DFT results

crystal	symmetry	case	lab value	theory	remark	result
LaPdGeO	P4/nmm, tetragonal	-	-	PBEsol+DMFT	-	largest lasting moment of a d shell in the paramagnet 0.000 μB; largest instantaneous moment of a d shell 0.749 μB; mass enhancement of the quasiparticles 1.010
BeZn5SSe5	Pm, monoclinic	-	-	PBEsol	-	calculated smallest direct gap 1.571 eV
CoAsTe	Pmn2_1, orthorhombic	-	-	r2SCAN	doubtful	electron-phonon coupling constant λ 0.077; electrons' mean free path at 300 K 23.30 nm
ScTaP2	R-3m	-	-	PBEsol	-	volume 16.6 Å³/atom
lithium strontium copper fluoride (LiSrCuF6)	P312, trigonal	+2.25% [1-100] uniaxial strain	-	mBEEF	-	volume 13.4 Å³/atom
MgScNO	P4/mmm, tetragonal	at 5 GPa	-	HSE06	-	calculated smallest direct gap 1.939 eV
NbTaS3Se	P3m1, trigonal	-	-	RPA@r2SCAN	-	formation energy -1.13 eV/atom
Zr-Ga-Al compound ZrGaAl2	I4/mmm, tetragonal	-	-	SCAN	-	density of states within about 0.2 eV of the Fermi level 0.299 states/eV per atom; mean Fermi velocity 7.000 10⁵ m/s
Ba-Ca-Au-Ag compound BaCaAu2Ag2	P-3m1, trigonal	-	-	r2SCAN+SOC	-	calculated band gap 0.00 eV
cesium gold sulfide (CsAuS)	Cmcm, orthorhombic	-	-	r2SCAN	-	formation energy -0.93 eV/atom
In3B4P4As3	R3m	-	-	r2SCAN+SOC	-	density of states within about 0.4 eV of the Fermi level 0.172 states/eV per atom
γ''-NbNi3	-	-0.5% [110] uniaxial strain	unstrained NbNi3 (I4/mmm): volume 12.14 Å³/atom (diffraction)	PBEsol	-	volume 11.9 Å³/atom
silver cadmium gallium selenide (AgCd2GaSe4)	I-42m, tetragonal	-	-	MACE-MPA-0 (machine-learned potential)	-	elastic constant C44 19.69 GPa; highest zone-centre vibration of the computed cell 207.1 cm⁻¹; Poisson's ratio (Hill average) 0.353; longitudinal speed of sound in a polycrystal 3.367 km/s; transverse speed of sound in a polycrystal 1.606 km/s; elastic Debye temperature 177.1 K
Cr-Mn compound Cr2Mn	Cmcm, orthorhombic	biaxially strained by +0.8% in the (010) plane	-	PBEsol+DMFT	-	largest lasting moment of a d shell in the paramagnet 0.478 μB; largest instantaneous moment of a d shell 2.030 μB; mass enhancement of the quasiparticles 1.409
lithium mercury iodide (Li2HgI4)	I-42m, tetragonal	at 0.5 GPa	-	PBEsol	-	static dielectric constant 7.1
SrPbF6 (strontium hexafluoroplumbate(IV))	R-3, rhombohedral	+4.5% shear, axes [1-100] and [11-20]	-	r2SCAN	doubtful: the cells may differ in a second way, such as a distortion that only some of them made, so their differences needn't come from the stated change	static dielectric constant 4.9
anti-CdI2-type ditantalum carbide	-	-	-	OFR2	doubtful	mean Fermi velocity 4.240 10⁵ m/s
Ta-Ru-Cu compound TaRuCu4	F-43m, cubic	-	-	MACE-MPA-0 (machine-learned potential)	-	lowest optical phonon at the zone centre (negative if imaginary) 96.67 cm⁻¹
ZrGeO4 (zirconium orthogermanate)	Cmmm, orthorhombic	-	-	rSCAN	-	calculated band gap 1.95 eV
V-Pd compound V3Pd2	I4/mmm, tetragonal	-	-	PBEsol	-	volume 13.6 Å³/atom
Ru-Cu-Ti compound RuCuTi2	Fm-3m, cubic	lattice parameters set to RuCuAl2 values	-	PBEsol	-	calculated band gap 0.00 eV
Pb2ZnSSe2	Imm2, orthorhombic	-	-	PBEsol	-	lowest optical phonon at the zone centre (negative if imaginary) 33.67 cm⁻¹
scandium thallium indium telluride (Sc3TlIn2Te6)	C2/m, monoclinic	-	-	PBEsol	-	volume 29.4 Å³/atom
MgAgAs-type LuNiSb	-	at 8 GPa	-	PET-OMAD-S (machine-learned potential)	-	bulk modulus 139 GPa
barium iridium hydride (Ba2IrH5)	I4mm, tetragonal	-	-	MACE-MPA-0 (machine-learned potential)	-	elastic constant C44 16.12 GPa; Poisson's ratio (Hill average) 0.289; longitudinal speed of sound in a polycrystal 3.158 km/s; transverse speed of sound in a polycrystal 1.721 km/s; elastic Debye temperature 223.0 K
barium magnesium selenide (BaMgSe2)	Cmcm, orthorhombic	-	-	SOGGA	-	volume 28.5 Å³/atom
VB (vanadium monoboride)	Pnma, orthorhombic	-	VB (Cmcm): formation enthalpy -0.71768 eV/atom (298 K)	r2SCAN	-	formation energy -0.91 eV/atom
IrCo2GeSi2	P4mm, tetragonal	-	-	r2SCAN	-	volume 11.9 Å³/atom
H2Sn2SOI2	Cm	-	-	r2SCAN+rVV10	-	hole mass (harmonic mean over directions) 0.962 m_e
potassium lithium oxide (KLiO)	P4/nmm, tetragonal	-	-	HSE06	doubtful	hole mass (harmonic mean over directions) 1.944 m_e
silver titanium fluoride (Ag3TiF7)	R3m, rhombohedral	-	-	PBEsol	-	static dielectric constant 11.0
N2Te3O2	C2/c, monoclinic	-	-	r2SCAN+D3(BJ)	without LO-TO splitting	highest zone-center phonon frequency 846 cm-1